According to HSE03, a 2D sheet of HNbS2 (double layer, interlayer rotation 180°, S at the Nb top site) has an ionization energy of 6.71 eV.
According to LMBJ, orthorhombic perovskite NbO3Rb (remark: doubtful) has a hole mass (harmonic mean over directions) of 1.971 m_e.
At the GGA-PBEsol level, AlGaRb2S4 in Pm, #6 (superlattice with a 2 + 2 repeat) shows an energy of formation of -1.16 eV/atom.
According to r²SCAN, AgAuIn4 in P-3m1, #164 (superlattice with a 2 + 2 repeat) has a theoretical band gap of 0.00 eV.
According to PET-OMat-S (machine-learned potential), Cu4MoNbTi6 in Pmmm, #47 (superlattice with a 2 + 2 repeat) has a volume of 15.3 Å³/atom.
At the HSE level, Co2LiSi in Fm-3m, #225 shows a density of states within about 0.4 eV of the Fermi level of 0.242 states/eV per atom, a shear modulus (Hill average) of 145.7 GPa, a Young's modulus (Hill average) of 350.8 GPa, an elastic constant C11 of 377.5 GPa, an elastic constant C12 of 107.2 GPa and an elastic constant C44 of 153.3 GPa.
At the PET-OMat-S (machine-learned potential) level, SSeTi2 in P-6m2, #187 (superlattice with a 3 + 3 repeat) shows a volume of 16.1 Å³/atom.
At the SOGGA level, L12 Ir3V shows an energy of formation of -0.49 eV/atom.
At the AM05 level, Hf8MoV in P2/m, #10 (superlattice with a 1 + 1 repeat) shows a density of states within about 0.4 eV of the Fermi level of 1.123 states/eV per atom, a spin polarisation near the Fermi level of -9.32 % and a largest spin moment on one atom of 1.406 μB.
At the r2SCAN+D3(BJ) level, HfTiS4 in P-3m1 (2 + 2 superlattice) shows a hole mass (harmonic mean over directions) of 0.768 m_e.
At the AM05 level, Co2MgSiSnZn3 in P3m1, #156 (superlattice with a 2 + 2 repeat) (remark: doubtful: it includes the strain energy of another functional's geometry) shows an energy of formation of -0.12 eV/atom.
According to HSE06@PBE, HgInGaS4 in I-4 (1 + 1 superlattice) has a theoretical band gap of 2.32 eV. As measured, HgInGaS4 (phase not stated) has a band gap of 2.41 eV (hexagonal).
According to r²SCAN, Co2GeLaSiZr in P2/m, #10 (superlattice with a 1 + 1 repeat) has a density of 6.866 g/cm³, a mean distance to the nearest neighbour of 2.571 Å, a lattice constant a of 7.139 Å, a lattice constant b of 4.188 Å, a lattice constant c of 7.260 Å and a β of the conventional cell of 90.06 °.
According to revTPSS, AlGaLa2Mg2Y2 in Pma2, #28 (superlattice with a 2 + 2 repeat) has a density of states within about 0.4 eV of the Fermi level of 0.794 states/eV per atom.
At the r²SCAN level, Cu2Ta5V5 in Pmma, #51 (superlattice with a 2 + 2 repeat) shows a density of 11.78 g/cm³, a mean distance to the nearest neighbour of 2.554 Å, a lattice constant a of 4.524 Å, a lattice constant b of 9.143 Å, a lattice constant c of 8.772 Å and a mean distance from V to its 14 nearest neighbours of 2.832 Å.
According to rVV10, NbSeS in R3m (1 + 1 superlattice) has a density of states within about 0.4 eV of the Fermi level of 0.737 states/eV per atom, a shear modulus (Hill average) of 25.63 GPa, a Young's modulus (Hill average) of 65.53 GPa, an elastic constant C11 of 151.4 GPa, an elastic constant C12 of 52.24 GPa and an elastic constant C13 of 11.68 GPa.
At the PET-MAD-S 1.6 (machine-learned potential) level, Cd2MgSe2Te in Imm2, #44 shows an energy of formation of -0.90 eV/atom.
At the HSE level, Ag2As2CaSr in P-3m1, #164 shows an energy of formation of -0.87 eV/atom.
At the GGA-PBEsol level, GeSe4Sn in P2221, #17 (superlattice with a 2 + 2 repeat) (remark: doubtful) shows a mean electronic relative permittivity of 8.235 and a long-wavelength refractive index (mean over directions) of 2.870.
At the r²SCAN level, Co2Cu2NbTi in P-3m1, #164 shows an energy of formation of 0.08 eV/atom.
According to PET-OMat-S (machine-learned potential), NiPtTi6 in Pm-3, #200 (superlattice with a 1 + 1 repeat) has a bulk modulus of 140 GPa.
According to r²SCAN, Mg2SSe3Zn2 in Cm, #8 has a mean electron mass of 0.17 m_e.
According to r2SCAN-L, beta-Ge2Mo in I4/mmm, #139 has a volume of 15.3 Å³/atom. In experiments on Ge2Mo (Pnma), the volume is 15.65 Å³/atom (diffraction).
According to TASK, YSi3 in Cmcm has a theoretical band gap of 0.00 eV.
At the r²SCAN level, Cr2Rh5Ru5 in Pmma, #51 (superlattice with a 2 + 2 repeat) shows a density of 11.68 g/cm³, a mean distance to the nearest neighbour of 2.608 Å, a lattice constant a of 3.773 Å, a lattice constant b of 11.20 Å, a lattice constant c of 7.564 Å and a mean distance from Rh to its 12 nearest neighbours of 2.682 Å.
At the HSE level, SnY in Cmcm, #63 shows a density of states within about 0.4 eV of the Fermi level of 0.437 states/eV per atom.
According to B3PW91, Ag4SSe4Si2Te in Cm, #8 (superlattice with a 1 + 1 repeat) has an onset of strong absorption (10 per μm) of 2.951 eV, a reflectance at 589 nm of 23.12 %, a refractive index at 589 nm of 2.852, an extinction coefficient at 589 nm of 0.000, a refractive index at 193 nm of 2.191 and an extinction coefficient at 193 nm of 1.686.
According to HSE, Cs2LuScTe4 in R-3m, #166 (superlattice with a 2 + 2 repeat) has an energy of formation of -1.49 eV/atom.
At the r2SCAN+rVV10+SOC level, a sheet of CrSCl (remark: doubtful) shows an electron affinity of 4.90 eV.
At the r²SCAN level, AgAuHfHgLi2 in Pm, #6 (superlattice with a 1 + 1 repeat) shows a density of 10.76 g/cm³, a mean distance to the nearest neighbour of 2.744 Å, a lattice constant a of 7.045 Å, a lattice constant b of 3.291 Å, a lattice constant c of 9.804 Å and a β of the conventional cell of 108.6 °.
At the r²SCAN level, Au2Cl8CsK in P-1, #2 (superlattice with a 2 + 2 repeat) shows an energy of formation of -1.13 eV/atom.
According to PET-OMat-S (machine-learned potential), InSmTe2 in R-3m, #166 has an energy of formation of -1.01 eV/atom.